Simulation summary

orthorhombic Ti6Ir5Cu intermetallic in Cmmm, #65 | DFT (r2SCAN) (remark: metallic, and in good metals electrons carry most of the heat) | bulk over shear modulus: 2.95 | longitudinal sound speed: 5.15 km/s | transverse sound speed: 2.49 km/s | mean sound speed: 2.80 km/s | Debye temperature: 340 K | minimum lattice thermal conductivity: 0.94 W/(m K)
orthorhombic cesium gadolinium cadmium selenide (CsGdCdSe3) in Cmcm, #63 | r2SCAN+rVV10 | bulk over shear modulus: 1.52 | longitudinal sound speed: 2.98 km/s | transverse sound speed: 1.76 km/s | mean sound speed: 1.95 km/s | Debye temperature: 184 K | minimum lattice thermal conductivity: 0.36 W/(m K)
tetragonal Sr2NiSbN in P4/mmm, #123 | DFT (r2SCAN) (remark: metallic, and in good metals electrons carry most of the heat) | bulk over shear modulus: 1.65 | longitudinal sound speed: 4.72 km/s | transverse sound speed: 2.73 km/s | mean sound speed: 3.03 km/s | Debye temperature: 318 K | minimum lattice thermal conductivity: 0.70 W/(m K)
orthorhombic YCo5Ga7 intermetallic in Imm2, #44 | DFT (r2SCAN) (remark: metallic, and in good metals electrons carry most of the heat) | bulk over shear modulus: 1.76 | longitudinal sound speed: 5.38 km/s | transverse sound speed: 3.06 km/s | mean sound speed: 3.40 km/s | Debye temperature: 420 K | minimum lattice thermal conductivity: 1.1 W/(m K)
rhombohedral scandium zirconium oxide (Sc2Zr5O13) in R3, #146 | DFT (r2SCAN) | bulk over shear modulus: 2.11 | longitudinal sound speed: 7.94 km/s | transverse sound speed: 4.28 km/s | mean sound speed: 4.78 km/s | Debye temperature: 631 K | minimum lattice thermal conductivity: 1.8 W/(m K)
Sr2MnAs2 in Ibam | r2SCAN+rVV10 | bulk over shear modulus: 1.84 | longitudinal sound speed: 4.28 km/s | transverse sound speed: 2.40 km/s | mean sound speed: 2.67 km/s | Debye temperature: 266 K | minimum lattice thermal conductivity: 0.56 W/(m K)
triclinic C16H10CdCl2N10S2 in P-1, #2 | r2SCAN+rVV10 | bulk over shear modulus: 2.34 | longitudinal sound speed: 3.30 km/s | transverse sound speed: 1.72 km/s | mean sound speed: 1.93 km/s | Debye temperature: 248 K | minimum lattice thermal conductivity: 0.70 W/(m K)
orthorhombic potassium beryllium phosphide (KBeP) in Pnma, #62 | DFT (r2SCAN) | bulk over shear modulus: 1.93 | longitudinal sound speed: 5.13 km/s | transverse sound speed: 2.84 km/s | mean sound speed: 3.17 km/s | Debye temperature: 333 K | minimum lattice thermal conductivity: 0.75 W/(m K)
tetragonal Ti6CON in P42nm, #102 | DFT (r2SCAN) (remark: metallic, and in good metals electrons carry most of the heat) | bulk over shear modulus: 1.90 | longitudinal sound speed: 8.41 km/s | transverse sound speed: 4.68 km/s | mean sound speed: 5.21 km/s | Debye temperature: 668 K | minimum lattice thermal conductivity: 1.8 W/(m K)
rhombohedral magnesium selenide (MgSe) in R3m, #160 | r2SCAN+rVV10 | bulk over shear modulus: 3.00 | longitudinal sound speed: 4.72 km/s | transverse sound speed: 2.27 km/s | mean sound speed: 2.55 km/s | Debye temperature: 256 K | minimum lattice thermal conductivity: 0.59 W/(m K)
tetragonal palladium zinc antimonide (Pd6ZnSb) in P4/mmm, #123 | DFT (r2SCAN) (remark: metallic, and in good metals electrons carry most of the heat) | bulk over shear modulus: 3.75 | longitudinal sound speed: 4.50 km/s | transverse sound speed: 2.00 km/s | mean sound speed: 2.25 km/s | Debye temperature: 270 K | minimum lattice thermal conductivity: 0.77 W/(m K)
BaSr3Si2 in Pmc21 | DFT (r2SCAN) | bulk over shear modulus: 1.70 | longitudinal sound speed: 3.83 km/s | transverse sound speed: 2.20 km/s | mean sound speed: 2.44 km/s | Debye temperature: 223 K | minimum lattice thermal conductivity: 0.43 W/(m K)
orthorhombic BaZn3 intermetallic in Cmcm, #63 | DFT (r2SCAN) (remark: metallic, and in good metals electrons carry most of the heat) | bulk over shear modulus: 2.16 | longitudinal sound speed: 3.46 km/s | transverse sound speed: 1.85 km/s | mean sound speed: 2.06 km/s | Debye temperature: 214 K | minimum lattice thermal conductivity: 0.48 W/(m K)
orthorhombic yttrium scandium antimonide (YSc3Sb4) in Cmmm, #65 | r2SCAN+rVV10 (remark: metallic, and in good metals electrons carry most of the heat) | bulk over shear modulus: 1.70 | longitudinal sound speed: 4.72 km/s | transverse sound speed: 2.71 km/s | mean sound speed: 3.01 km/s | Debye temperature: 302 K | minimum lattice thermal conductivity: 0.64 W/(m K)
AgCN4H4 in P-1 | r2SCAN+rVV10 | bulk over shear modulus: 3.13 | longitudinal sound speed: 3.78 km/s | transverse sound speed: 1.79 km/s | mean sound speed: 2.01 km/s | Debye temperature: 284 K | minimum lattice thermal conductivity: 0.92 W/(m K)
anti-Ruddlesden–Popper Ca4As2O in I4/mmm | DFT (r2SCAN) | bulk over shear modulus: 1.36 | longitudinal sound speed: 6.01 km/s | transverse sound speed: 3.66 km/s | mean sound speed: 4.04 km/s | Debye temperature: 426 K | minimum lattice thermal conductivity: 0.93 W/(m K)
La5AgPb3 in P63/mcm | DFT (r2SCAN) (remark: metallic, and in good metals electrons carry most of the heat) | bulk over shear modulus: 1.92 | longitudinal sound speed: 3.25 km/s | transverse sound speed: 1.80 km/s | mean sound speed: 2.01 km/s | Debye temperature: 187 K | minimum lattice thermal conductivity: 0.37 W/(m K); vs measured: Debye temperature 158.3 K (single crystal, calorimetric, T^3 term of the specific heat)
tetragonal Fe4RuAl5 intermetallic in P4/mmm, #123 | DFT (r2SCAN) (remark: metallic, and in good metals electrons carry most of the heat) | bulk over shear modulus: 1.45 | longitudinal sound speed: 6.85 km/s | transverse sound speed: 4.11 km/s | mean sound speed: 4.54 km/s | Debye temperature: 579 K | minimum lattice thermal conductivity: 1.5 W/(m K)
monoclinic Sc3SiSe in P21/m, #11 | DFT (r2SCAN) (remark: metallic, and in good metals electrons carry most of the heat) | bulk over shear modulus: 1.69 | longitudinal sound speed: 5.89 km/s | transverse sound speed: 3.39 km/s | mean sound speed: 3.76 km/s | Debye temperature: 400 K | minimum lattice thermal conductivity: 0.90 W/(m K)
Zr7Sn in Fm-3m | DFT (r2SCAN) (remark: metallic, and in good metals electrons carry most of the heat) | bulk over shear modulus: 2.63 | longitudinal sound speed: 4.61 km/s | transverse sound speed: 2.32 km/s | mean sound speed: 2.60 km/s | Debye temperature: 273 K | minimum lattice thermal conductivity: 0.64 W/(m K)
Ti3CP in Cmcm | DFT (r2SCAN) (remark: metallic, and in good metals electrons carry most of the heat) | bulk over shear modulus: 1.50 | longitudinal sound speed: 8.58 km/s | transverse sound speed: 5.10 km/s | mean sound speed: 5.64 km/s | Debye temperature: 714 K | minimum lattice thermal conductivity: 1.9 W/(m K)
triclinic lead(II) pyrophosphate (Pb2P2O7) in P-1, #2 | DFT (r2SCAN) | bulk over shear modulus: 2.26 | longitudinal sound speed: 3.58 km/s | transverse sound speed: 1.89 km/s | mean sound speed: 2.11 km/s | Debye temperature: 260 K | minimum lattice thermal conductivity: 0.70 W/(m K)
tetragonal TiCo5Al4 intermetallic in P4/mmm, #123 | DFT (r2SCAN) (remark: metallic, and in good metals electrons carry most of the heat) | bulk over shear modulus: 1.44 | longitudinal sound speed: 7.35 km/s | transverse sound speed: 4.41 km/s | mean sound speed: 4.88 km/s | Debye temperature: 638 K | minimum lattice thermal conductivity: 1.7 W/(m K)
monoclinic TiGeTe6 in C2/m, #12 | r2SCAN+rVV10 | bulk over shear modulus: 1.60 | longitudinal sound speed: 2.72 km/s | transverse sound speed: 1.59 km/s | mean sound speed: 1.76 km/s | Debye temperature: 169 K | minimum lattice thermal conductivity: 0.34 W/(m K)
rhombohedral Ba8Rh3Pd intermetallic in R-3m, #166 | r2SCAN+rVV10 (remark: metallic, and in good metals electrons carry most of the heat) | bulk over shear modulus: 1.93 | longitudinal sound speed: 2.06 km/s | transverse sound speed: 1.14 km/s | mean sound speed: 1.27 km/s | Debye temperature: 109 K | minimum lattice thermal conductivity: 0.20 W/(m K)
monoclinic thorium selenite (Th(SeO3)2) in P21/c, #14 | DFT (r2SCAN) | bulk over shear modulus: 1.71 | longitudinal sound speed: 3.60 km/s | transverse sound speed: 2.07 km/s | mean sound speed: 2.30 km/s | Debye temperature: 274 K | minimum lattice thermal conductivity: 0.69 W/(m K)
Sr3AgGa2 in Cmmm | DFT (r2SCAN) (remark: metallic, and in good metals electrons carry most of the heat) | bulk over shear modulus: 1.99 | longitudinal sound speed: 3.36 km/s | transverse sound speed: 1.84 km/s | mean sound speed: 2.06 km/s | Debye temperature: 198 K | minimum lattice thermal conductivity: 0.41 W/(m K)
orthorhombic La3NS3 in Pnma, #62 | DFT (r2SCAN) | bulk over shear modulus: 1.87 | longitudinal sound speed: 4.25 km/s | transverse sound speed: 2.38 km/s | mean sound speed: 2.65 km/s | Debye temperature: 272 K | minimum lattice thermal conductivity: 0.60 W/(m K)
cubic CaLaIr4 intermetallic in F-43m, #216 | DFT (r2SCAN) (remark: metallic, and in good metals electrons carry most of the heat) | bulk over shear modulus: 3.27 | longitudinal sound speed: 4.27 km/s | transverse sound speed: 1.99 km/s | mean sound speed: 2.24 km/s | Debye temperature: 252 K | minimum lattice thermal conductivity: 0.66 W/(m K)
triclinic La4V5Si4O22 in P-1, #2 | r2SCAN+U | bulk over shear modulus: 2.10 | longitudinal sound speed: 7.25 km/s | transverse sound speed: 3.91 km/s | mean sound speed: 4.37 km/s | Debye temperature: 569 K | minimum lattice thermal conductivity: 1.6 W/(m K)
monoclinic Y5Mg intermetallic in Cm, #8 | DFT (r2SCAN) (remark: metallic, and in good metals electrons carry most of the heat) | bulk over shear modulus: 2.05 | longitudinal sound speed: 4.01 km/s | transverse sound speed: 2.18 km/s | mean sound speed: 2.43 km/s | Debye temperature: 229 K | minimum lattice thermal conductivity: 0.47 W/(m K)
PbMoO3(SeO3) in P-1 | DFT (r2SCAN) | bulk over shear modulus: 2.17 | longitudinal sound speed: 3.63 km/s | transverse sound speed: 1.94 km/s | mean sound speed: 2.17 km/s | Debye temperature: 263 K | minimum lattice thermal conductivity: 0.69 W/(m K)